Computed values

Compound; Space group; System; Theory; Remark; Result; expt.
GeSb2SeTe3; -; two-dimensional structure; HSE06; doubtful: the step to a band edge, which was taken from another method's bands, may not hold here; ionization potential (IP) 5.13 eV; -
FePd3 intermetallic; Pm-3m; in the FeCo3 lattice; PET-OMat-S (machine-learned potential); -; minimum optical phonon frequency ω_min at the Γ point (imaginary modes negative) 233.8 cm⁻¹; -
indium gallium aluminum oxide In2GaAlO6; P-6m2; -; PBEsol; -; calculated lowest direct bandgap 2.168 eV; -
zinc tin trioxide (ZnSnO3); R32; -; r²SCAN; -; θ_D from elastic constants 446.6 K; -
ZrTiN2; P-6m2; -; LDA; -; average volume per atom 10.3 Å³/atom; -
ordered Ga0.5Sc0.5N; P4/mmm; -; HSE03; -; calculated bandgap 0.45 eV; -
SnGeSi2O8; Pm; -; PBE0@PBE; -; calculated lowest direct bandgap 5.044 eV; -
α-PbO; P4/nmm; -; HSE06; -; calculated lowest direct bandgap 3.260 eV; smallest direct gap = 2.84 eV (300 K, optical absorption)
Ni7Ru intermetallic; Im-3m; -; LDA; doubtful; E_f 0.18 eV/atom; -
NiZn4 intermetallic; Im-3m; -; PBEsol; -; average volume per atom 16.1 Å³/atom; -
indium titanium oxide InTiO3; Pm-3m; -; MACE-MPA-0 (machine-learned potential); -; "longitudinal sound velocity v_l (polycrystalline) 7.333 km s⁻¹; transverse wave speed c_T in a polycrystalline solid 3.489 km s⁻¹; θ_D from elastic constants 507.3 K"; -
Mn2AuIn; P4/mmm; -; PBEsol; -; "electronic density of states near the Fermi level (within about 0.4 eV) 0.567 states/eV per atom; largest atomic spin magnetic moment 3.506 μ_B"; -
hafnium selenide HfSe; P-6m2; in the HfS lattice; PBEsol; without LO-TO splitting; maximum zone-center phonon frequency (no LO-TO splitting) 286 cm⁻¹; -
Ni2AuSn intermetallic; P42/mmc; -; r²SCAN; -; "electronic density of states near the Fermi level (within about 0.4 eV) 0.531 states/eV per atom; energy difference ΔE with respect to the Fm-3m ordered configuration 61.62 meV/atom"; -
AlSb; F-43m; -; optB88-vdW; -; bulk modulus 48 GPa; bulk modulus = 59.3 GPa (single crystal, 300 K)
strontium titanium tin oxide Sr2TiSnO6; Amm2; -; PBE; -; average volume per atom 13.2 Å³/atom; -
Ga4P2AsSb; Amm2; -; GFN1-xTB (tight binding); without LO-TO splitting; maximum zone-center phonon frequency (no LO-TO splitting) 299 cm⁻¹; -
manganese platinum telluride MnPtTe2; Pmma; under uniaxial strain of +1% in the [100] direction; HSE06; -; net magnetic moment μ 1.01 μ_B/atom; -
tantalum titanium vanadium oxide Ta2TiVO8; Imm2; -; PET-OMat-S (machine-learned potential); without LO-TO splitting; maximum zone-center phonon frequency (no LO-TO splitting) 790 cm⁻¹; -
Co3GeSnS2; R-3m; spins ferromagnetic; r²SCAN; -; net magnetic moment μ 0.14 μ_B/atom; -
chalcopyrite copper aluminum selenide; I-42d; -; PBE; -; E_f -0.63 eV/atom; -
lead scandium tin oxide PbSc2SnO6; R32; -; r²SCAN; -; conduction-band effective mass 1.50 m₀; -
barium aluminum hafnium oxide BaAl2HfO6; I-42m; -; PBEsol; -; harmonic average of the effective mass of holes over crystal directions 0.967 m₀; -
Nb2VN3; P-6m2; at 8 GPa; PBEsol; -; electronic density of states near the Fermi level (within about 0.2 eV) 0.144 states/eV per atom; -
Li3V2SbO6; C2/m; -; PBE; -; E_f -1.85 eV/atom; -
MnFePtCo intermetallic; Pmmm; -1% equibiaxial strain in (100); PBEsol; -; average volume per atom 11.9 Å³/atom; -
magnesium zinc oxide Mg5ZnO6; C2/m; under uniaxial strain of -3.6% in the [100] direction; LDA; -; calculated lowest direct bandgap 4.083 eV; -
Zr3Si3N8; R3; -; PBEsol; -; conduction-band effective mass 1.06 m₀; -
hexagonal close-packed palladium; -; initial structure: hcp; GFN1-xTB (tight binding); -; bulk modulus 149 GPa; Pd (phase not stated): bulk modulus = 192.3 GPa (280 K, cubic, from single-crystal elastic constants)
zinc tin nitride (ZnSnN2); R3m; under an applied pressure of 3 GPa; PBE; -; calculated bandgap 0.00 eV; -
zirconium titanium niobium nitride ZrTi3Nb2N6; P4/mmm; -; PBEsol; -; electronic density of states near the Fermi level (within about 0.4 eV) 0.429 states/eV per atom; -
In4AlGaAs2Sb4; Cm; +0.5% equibiaxial strain in (010); vdW-DF-cx; -; calculated bandgap 0.00 eV; -